Calculated properties

1. monoclinic HNaO (space group P2₁/m), uniaxially strained by -3% along [100]: PBE mean electronic relative permittivity 2.335, long-wavelength refractive index (mean over directions) 1.528; vs experimental value: unstrained HNaO (orthorhombic, Cmcm): refractive index 1.457 (at 589 nm, least principal value)
2. CaLiP (space group P6̄2m): PBEsol (remark: doubtful) mean electronic relative permittivity 8.458
3. cubic BaO₃Zr (space group Pm3̄m), biaxially strained by +1% in the (110) plane: PBEsol mean electronic relative permittivity 4.946, long-wavelength refractive index (mean over directions) 2.224; vs experimental value: unstrained BaO3Zr (Pm-3m): electronic permittivity 4
4. FH₄N (space group P6₃mc): PBE+D4 mean electronic relative permittivity 1.783, long-wavelength refractive index (mean over directions) 1.335, birefringence (extraordinary less ordinary index) 0.001; vs experimental value: refractive index 1.315 (solid, at 589 nm)
5. C₂HfSi (space group P6₃mc), ε_biax = +1.6% in the (0001) plane, all other strains zero: r²SCAN mean electronic relative permittivity 10.67
6. ClNa (space group P6₃/mmc), initial space group P6̄2m: PBE mean electronic relative permittivity 2.471, long-wavelength refractive index (mean over directions) 1.572, birefringence (extraordinary less ordinary index) 0.019; vs experimental value: ClNa (cubic, Fm-3m): electronic permittivity 2.25; ClNa (rocksalt, Fm-3m): refractive index 1.544 (white light)
7. Cd₃S₂Se₂Zn (space group Cmm2): PBEsol (remark: doubtful) mean electronic relative permittivity 7.152, long-wavelength refractive index (mean over directions) 2.674
8. GaGeO₇ScSi (space group P1): r2SCAN+D3(BJ)-ATM mean electronic relative permittivity 3.446, long-wavelength refractive index (mean over directions) 1.856
9. 4H-ZnSe (space group P63mc), +3.6% biaxial strain in the (0001) plane, other dimensions held: PBEsol (remark: doubtful) mean electronic relative permittivity 7.686, long-wavelength refractive index (mean over directions) 2.772; vs experimental value: unstrained ZnSe (F-43m): electronic permittivity 5.7; unstrained ZnSe (zincblende, F-43m): refractive index 2.43 (at 1400 nm, 300 K)
10. corundum-type In2O3 (space group R-3c), +2% biaxial strain in the (0001) plane: PBE (remark: doubtful) mean electronic relative permittivity 5.613, long-wavelength refractive index (mean over directions) 2.369; vs experimental value: unstrained In2O3 (Ia-3): electronic permittivity 3.95, refractive index 1.95 (at 1250 nm)
11. rutile O₂Sn (space group P4₂/mnm): PBEsol (remark: doubtful) mean electronic relative permittivity 4.584, long-wavelength refractive index (mean over directions) 2.141; vs experimental value: electronic permittivity 4 (rutile), refractive index 2 (at 589 nm)
12. Janus SSeSn, ε_biax = +2.4% in the (0001) plane, all other strains zero: r2SCAN+D3(BJ) (remark: doubtful) mean electronic relative permittivity 8.854
13. alpha-BeO, biaxially strained by +1.2% in the (0001) plane: PBEsol mean electronic relative permittivity 3.127; vs experimental value: unstrained BeO (wurtzite, P63mc): electronic permittivity 3
14. Al₂AsGa₂P₃ (space group Pm), biaxially strained by +2.4% in the (100) plane: PBEsol (remark: doubtful) mean electronic relative permittivity 10.39, long-wavelength refractive index (mean over directions) 3.223
15. Cu2InGaO4 (space group P-3m1): PBEsol (remark: doubtful) mean electronic relative permittivity 5.723, long-wavelength refractive index (mean over directions) 2.392
16. BiN₃Sc₂ (space group Immm): PBE (remark: doubtful) mean electronic relative permittivity 13.80
17. BAlN2 (space group P3m1): r²SCAN mean electronic relative permittivity 4.553, long-wavelength refractive index (mean over directions) 2.134, birefringence (extraordinary less ordinary index) -0.007
18. Pb4SSe3 (space group P-6m2): r²SCAN mean electronic relative permittivity 9.516, long-wavelength refractive index (mean over directions) 3.085
19. ordered ZnSe₀.₅Te₀.₅ (space group P3m1): PBEsol+U (remark: doubtful) mean electronic relative permittivity 7.586, long-wavelength refractive index (mean over directions) 2.754
20. rock-salt ClLi (space group Fm3̄m), biaxially strained by +2% in the (111) plane: PBEsol mean electronic relative permittivity 3.043, long-wavelength refractive index (mean over directions) 1.744, birefringence (extraordinary less ordinary index) -0.003, lowest optical phonon at the zone centre (negative if imaginary) 185.6 cm⁻¹; vs experimental value: unstrained ClLi (Fm-3m): electronic permittivity 2.78, refractive index 1.662 (at 589.3 nm, immersion method)
21. wurtzite AlSb: PBE (remark: doubtful) mean electronic relative permittivity 11.74; vs experimental value: AlSb (F-43m): electronic permittivity 10.3 (286 K)
22. ordered Cd₀.₅Zn₀.₅S (space group P3m1), biaxially strained by +1.5% in the (0001) plane: PBE (remark: doubtful) mean electronic relative permittivity 6.099, long-wavelength refractive index (mean over directions) 2.470
23. B2 ClRb, biaxially strained by +1% in the (110) plane: PBE mean electronic relative permittivity 2.681; vs experimental value: unstrained ClRb (phase not stated): electronic permittivity 2.2 (at 5 K or lower)
24. ordered W₀.₅Mo₀.₅O₃ (space group Amm2), external pressure of 6 GPa: PBE mean electronic relative permittivity 6.094, long-wavelength refractive index (mean over directions) 2.469